Calculated properties

orthorhombic Lu4CS2 (No. 65) was studied in GGA-PBEsol (remark: without LO-TO splitting), where its top zone-centre optical mode equals 473 cm-1.

Within GGA-PBEsol, Zn2Ga2Sn (P-3m1) (remark: without LO-TO splitting) is found to have a top zone-centre optical mode of 167 cm-1.

Within GGA-PBEsol, c-boron nitride ([001] axis strained uniaxially by +1%) (remark: without LO-TO splitting) is found to have a top zone-centre optical mode of 1041 cm-1. Measurements on unstrained BN (zinc blende, F-43m) find a highest zone-centre phonon of 1055 cm⁻¹ (UV Raman).

rhombohedral TaAgCl6 (No. 148) (1.5 GPa) was studied in HSE (remark: without LO-TO splitting), where its top zone-centre optical mode equals 389 cm-1.

Within r²SCAN, hexagonal CoAuTa (No. 194) (remark: without LO-TO splitting) is found to have a top zone-centre optical mode of 219 cm-1.

BaIrPdO6 (P312) (-0.8% biaxial strain in the (0001) plane) was studied in r²SCAN (remark: without LO-TO splitting), where its top zone-centre optical mode equals 697 cm-1.

PdIr7Si4 (I-42m) was studied in r²SCAN (remark: without LO-TO splitting), where its top zone-centre optical mode equals 403 cm-1.

Within HSE03, orthorhombic ZnPtTi (No. 63) (remark: without LO-TO splitting) is found to have a top zone-centre optical mode of 268 cm-1.

rhombohedral Al2YSc2N5 (No. 160) was studied in PET-OMat-S+D3(BJ) (machine-learned potential) (remark: without LO-TO splitting), where its top zone-centre optical mode equals 704 cm-1.

Within GGA-PBEsol, tetragonal Ga2NiRhLa (No. 119) (remark: without LO-TO splitting) is found to have a top zone-centre optical mode of 265 cm-1.

monoclinic PbAgBr3 (No. 6) (+1.2% (001) biaxial strain) was studied in r²SCAN (remark: without LO-TO splitting), where its top zone-centre optical mode equals 151 cm-1.

tetragonal K4OBrI (No. 107) was studied in r²SCAN (remark: without LO-TO splitting), where its top zone-centre optical mode equals 290 cm-1.

monoclinic Au2RbCsCl2F4 (No. 8) was studied in PET-MAD-S 1.6 (machine-learned potential) (remark: without LO-TO splitting), where its top zone-centre optical mode equals 583 cm-1.

Within PET-OMat-S (machine-learned potential), trigonal ZnBeSeTe (No. 156) (remark: without LO-TO splitting) is found to have a top zone-centre optical mode of 494 cm-1.

Within PET-MAD-S 1.6 (machine-learned potential), orthorhombic Cu2GeTe3 (copper germanium telluride) (No. 44) (-1% (010) biaxial strain) (remark: without LO-TO splitting) is found to have a top zone-centre optical mode of 217 cm-1.

trigonal NiPd2Si6 (No. 164) was studied in GGA-PBEsol (remark: without LO-TO splitting), where its top zone-centre optical mode equals 340 cm-1.